Simulation summary

Q: What does rev-vdW-DF2 give for GeC$_{3}$ (P-4m2, #115)?
A: The volume per atom is 9 Å3/atom.

Task: estimate the Stillinger-Weber (force field) result for 10H-ZnS (biaxially strained by -3% in the (10-10) plane).
Answer: strain energy E$_{s}$ 14.28 meV atom⁻¹ and direction-averaged in-plane stress σ$_{ip}$ (positive for tension) -4.448 GPa

Task: estimate the PBEsol result for LiCu$_{2}$F$_{5}$ (Cmcm, #63).
Answer: N(E) within ~0.4 eV of E$_{F}$ 0.390 states/eV per atom, spin polarization around the Fermi energy -80.80 % and largest on-site spin moment 0.716 Bohr magnetons

Task: estimate the RPBE result for RuNbO4 (I-4m2).
Answer: calculated electronic band gap 0.0 eV

Task: estimate the SevenNet-l3i5 (machine-learned potential) result for WMoRuB2 (Cmmm) (remark: without LO-TO splitting).
Answer: top zone-centre optical mode 657 cm-1

Q: What does PBEsol give for body-centered tetragonal In?
A: The elastic stiffness constant C$_{44}$ is 7.79 GPa.
Experiment gives it a C44 of 6.51 GPa (tetragonal, single crystal, 300 K, adiabatic).

Task: estimate the PBEsol result for ScInN2 (R-3m) (-0.75% uniaxial strain along [0001]).
Answer: average ε$_{∞}$ 9.321

Task: estimate the CHGNet 0.3.0 (machine-learned potential) result for CdZn$_{3}$Te$_{4}$ (P3m1, #156) (biaxially strained by -2.4% in the (0001) plane).
Answer: volume per atom 31 Å3/atom

Q: What does PBEsol give for TiSe$_{2}$ (P4$_{2}$/nmc, #137)?
A: The volume per atom is 21 Å3/atom.
Measurements on TiSe2 (P-3m1) find a volume of 21.60 Å³/atom (diffraction).

Task: estimate the PBE result for Cd2STe (R3m) (+3% uniaxial strain along [1-100]).
Answer: volume per atom 32 Å3/atom

Q: What does PBE give for Ta2Nb2CrWN6 (P-6) (remark: doubtful)?
A: The enthalpy of formation is -0.8 eV atom⁻¹.

Q: What does optB86b-vdW give for NaNbO3 (R3c) (-1.5% uniaxial strain along [0001]) (remark: doubtful)?
A: The m$_{h}$* (harmonic average over directions) is 3.106 m₀.

Q: What does PBEsol give for Ge$_{7}$Si (Pmm2, #25) (biaxially strained by -1.5% in the (100) plane) (remark: without LO-TO splitting)?
A: The top zone-centre optical mode is 398 cm-1.

Q: What does PBEsol give for Mg$_{2}$CdFeO$_{4}$ (P4/mmm, #123) (under 5 GPa pressure)?
A: The N(E) within ~0.2 eV of E$_{F}$ is 0.386 states/eV per atom, the spin polarization around the Fermi energy is -71.01 % and the largest on-site spin moment is 2.751 Bohr magnetons.

Q: What does CHGNet 0.3.0 (machine-learned potential) give for MnCoNi$_{2}$ (Pmmm, #47) (-0.5% [001] uniaxial strain)?
A: The strain energy E$_{s}$ is 0.143 meV atom⁻¹ and the σ (uniaxial, tension positive) is -0.788 GPa.

Task: estimate the optB88-vdW result for TaMo3S5Se3 (Pm) (+1.5% uniaxial strain along [001], other dimensions held).
Answer: N(E) within ~0.4 eV of E$_{F}$ 0.229 states/eV per atom, strain energy E$_{s}$ 0.630 meV atom⁻¹ and σ (uniaxial, tension positive) 0.670 GPa

Task: estimate the HSE06 result for Pb$_{2}$SSe (R-3m, #166).
Answer: calculated smallest valence-to-conduction band gap at the same k-point 0.745 eV
In experiments on PbS0.5Se0.5 (alloy, Fm-3m), the band gap is 0.33 eV (300 K).

Q: What does r²SCAN give for Mn2ZnS3 (C2/m) (C2/m order) (remark: not the ground state)?
A: The net magnetization is 1.7 μB per atom.

Task: estimate the r²SCAN+D3(BJ) result for CdHgSe$_{2}$ (P-4m2, #115).
Answer: elastic stiffness constant C$_{33}$ 62.44 GPa, elastic stiffness constant C$_{44}$ 21.14 GPa, VRH Poisson's ratio 0.379, polycrystalline longitudinal sound velocity 3.258 km s⁻¹, transverse sound velocity v$_{t}$ of the polycrystalline aggregate 1.437 km s⁻¹ and elastic Debye temperature θ$_{D}$ 157.4 K

Q: What does PBE give for anti-Ruddlesden-Popper Ba$_{4}$Sb$_{2}$O?
A: The crystal density is 5.131 g cm⁻³, the mean nearest-neighbour distance is 3.052 Å, the cell parameter a is 5.329 Å, the c-axis length is 18.43 Å and the mean distance between the Ba site and its first-shell neighbors is 2.828 Å.
Measurements on it find a = 5.116, c = 17.946 Å (diffraction).

Q: What does r²SCAN give for ZrTiSi$_{2}$ (Pmmn, #59)?
A: The N(E) within ~0.2 eV of E$_{F}$ is 0.394 states/eV per atom.

Task: estimate the SCAN result for TiTaGe$_{2}$ (Pmm2, #25) ((100)-plane biaxial strain: +2%, cell clamped out of plane).
Answer: N(E) within ~0.2 eV of E$_{F}$ 0.426 states/eV per atom and Fermi velocity averaged over the Fermi surface 6.140 10⁵ m/s

Q: What does MACE-MPA-0 (machine-learned potential) give for FePtPdNi (Pmm2) (+3.6% biaxial strain in the (001) plane)?
A: The strain energy E$_{s}$ is 23.88 meV atom⁻¹ and the direction-averaged in-plane stress σ$_{ip}$ (positive for tension) is 7.045 GPa.

Task: estimate the MACE-MPA-0 (machine-learned potential) result for double perovskite Sr$_{2}$CuWO$_{6}$.
Answer: volume per atom 13 Å3/atom
Experiment gives it a volume of 12.40 Å³/atom (diffraction).